compound & space group & system & measured & theory & volume per atom [Å³ per atom] \\
\hline
iridium palladium nickel silicide IrPd₂Ni₅Si₈ & Pm & - & - & PBE & 13.3 \\
B1 aluminum nitride & - & -1% equibiaxial strain in (111) & unstrained AlN (P63mc): volume 10.43 Å³/atom (diffraction) & MACE-MPA-0 (machine-learned potential) & 8.1 \\